First-principles data

r2SCAN gives a neutral C vacancy in 2H-SiC [P63mc] (under -0.75% of biaxial strain in the (0001) plane, 48-atom cell) a net spin magnetization integrated over the cell of 2 μB and a max. atomic spin moment m_s of 0.108 μB. r2SCAN gives a (100)-oriented surface of vanadium boride V3B2 [P4/mbm] (8.6 Å film) a workfunction of 4.11 eV. PBE predicts that a (100)-oriented surface of manganese indium boride Mn2InB2 [Cmmm] (7.2 Å film) (remark: doubtful) has a density of electronic states g(E) within roughly 0.2 eV on either side of the Fermi level of 1.258 states/eV per atom. PBE gives Sr4HfZrTi2O12 [Pmm2] (remark: doubtful: it includes the strain energy of another functional's geometry) a mixing energy relative to Sr2HfTiO6 and Sr2ZrTiO6 in the Amm2 structure of 0.088 meV/atom. PBEsol gives Ga on the Ge site (5-fold site) in calcium beryllium germanide CaBe2Ge2 [Cmme] (1 in 12) a density of electronic states g(E) within roughly 0.4 eV on either side of the Fermi level of 0.171 states/eV per atom. PBE gives the (001) surface of CsSeO4 [I41/amd] (14.6 Å film) (remark: doubtful: it includes the strain energy of another functional's geometry) a specific surface energy of 0.07 J/m2. PBEsol gives Pd on the Ni site in Heusler MnNi2Sb (1 in 16) a unit cell dimension a of 5.996 Å, a ⟨d_NN⟩ (dopant site, 8-fold coordination) of 2.662 Å and a ΔV/V (per-atom volumes) of 1.381 %. AM05 gives neutral Si on the Ge site (site 1 of 4) in ordered Si0.5Ge0.5 [Pm] (32-atom cell) a computed largest energy gap near the Fermi level of 0.321 eV and a computed HOMO-LUMO energy gap ΔE_HL of 0.321 eV. Experiment gives Si0.5Ge0.5 (alloy, amorphous) an optical gap of 1.45 eV (film, hydrogenated a-Si,Ge:H, about 50 at.% Ge, glow discharge, Tauc plot). rSCAN predicts that Mo3GeSi5 [Cm] (remark: doubtful: it includes the strain energy of another functional's geometry) has a formation energy of -0.39 eV atom⁻¹. r2SCAN+D3(BJ) gives a neutral missing S atom in 2H-WS2 [P63/mmc] (24-atom cell, W-rich) a defect formation enthalpy ΔH_f of 2.06 eV. r2SCAN+D3(BJ) predicts that NbW3S4Se4 [Cm] has a unit cell dimension a of 11.35 Å, a b-axis lattice constant of 6.567 Å, a length of lattice vector c of 6.527 Å, a D_calc of 7.704 g/cm^3, a mean NN distance of 2.451 Å and a lattice parameter β (conventional cell) of 105.3 deg. PBEsol gives a (110)-oriented surface of Co-Pd-Ni compound CoPdNi [I4mm] (3.7 Å film) a density of electronic states g(E) within roughly 0.2 eV on either side of the Fermi level of 1.381 states/eV per atom, an electron spin polarization in an energy window around E_F of -73.46 % and a max. atomic spin moment m_s of 1.982 μB. AM05 gives a (111)-oriented surface of Ag-Pd compound Ag3Pd [Pm-3m] (11.8 Å film) (remark: doubtful) a density of electronic states g(E) within roughly 0.2 eV on either side of the Fermi level of 0.225 states/eV per atom. PBEsol predicts that Ti2Mo2CN3 [Imm2] has a formation energy of -0.99 eV atom⁻¹. PET-OMAD-S+D3(BJ) (machine-learned potential) predicts that ordered WS1.5Se0.5 [Cm] has a volume per atom of 17.1 Å³ per atom. GFN1-xTB (tight binding) gives a neutral missing Nb atom in niobium tungsten selenide NbWSe4 [P-6m2] (24-atom cell) a density of electronic states g(E) within roughly 0.4 eV on either side of the Fermi level of 0.576 states/eV per atom. PBEsol gives a neutral missing Ni atom (4-fold site) in nickel sulfide Ni3S4 [I41/amd] (28-atom cell) an avg. 1NN radial relaxation around the defect (+ outward, − inward) of 0.044 Å and a greatest distance moved by any host atom of 0.045 Å. rev-vdW-DF2 gives fcc Pt a volume per atom of 15.5 Å³ per atom. Measurements on it find a volume of 15.08 Å³/atom (diffraction). r2SCAN+rVV10 gives the tantalum zinc sulfide Ta2ZnS4 [P-3m1] a formation energy of -1.06 eV atom⁻¹. rSCAN predicts that a (010)-oriented surface of Ga3AlAs3Sb [Cm] (4.1 Å film) (remark: doubtful: it includes the strain energy of another functional's geometry) has a specific surface energy of 0.53 J/m2. r2SCAN gives Pt3Ni5Si8 [Cm] a density of electronic states g(E) within roughly 0.4 eV on either side of the Fermi level of 0.294 states/eV per atom. LDA (VWN) predicts that a neutral missing Mg atom in rutile MgF2 [P42/mnm] (24-atom cell) has a computed HOMO-LUMO energy gap ΔE_HL of 0.000 eV. PET-OMAD-S+D3(BJ) (machine-learned potential) predicts that WMoSSe3 [Pmn21] has a volume per atom of 18.2 Å³ per atom. LDA predicts that a neutral missing O atom (3-fold site) in indium iron oxide InFeO3 [P63/mmc] (30-atom cell, from the pure elements) has a defect formation enthalpy ΔH_f of 3.30 eV. LDA predicts that the (11-20) surface of InBP2 [R3m] (9.1 Å film) has a VBM depth below vacuum of 4.96 eV. SevenNet-l3i5 (machine-learned potential) predicts that As substituting for S (6-fold site) in a sheet of GeBi2S2Te2 (1 in 8) has an energy of substitution of 0.86 eV. PBEsol+D3(BJ) gives a (110) film of ZnSe (about 8 Å thick) a VBM depth below vacuum of 5.69 eV. r2SCAN predicts that neutral Te on the As site in a sheet of As2Te3 (30-atom cell) (remark: doubtful) has an EA of 3.96 eV. PW91 predicts that the Mn-Pt-Ga compound MnPtGa [P63/mmc] has a density of electronic states g(E) within roughly 0.4 eV on either side of the Fermi level of 0.541 states/eV per atom, an electron spin polarization in an energy window around E_F of -26.26 % and a max. atomic spin moment m_s of 3.202 μB. PBEsol predicts that the (10-10) surface of 4H-Ag [P63/mmc] (5.1 Å film) has a workfunction of 4.67 eV. When Ag (Fm-3m) is measured, the work function is 4.6 eV (electrode layer, UPS). PBEsol+D3 predicts that a (110)-oriented surface of rock-salt BaSe [Fm-3m] (9.3 Å film) (remark: doubtful: it includes the strain energy of another functional's geometry) has a specific surface energy of 0.73 J/m2. MACE-MPA-0 (machine-learned potential) gives CaTiO2Te [P3m1] a formation energy of -2.33 eV atom⁻¹.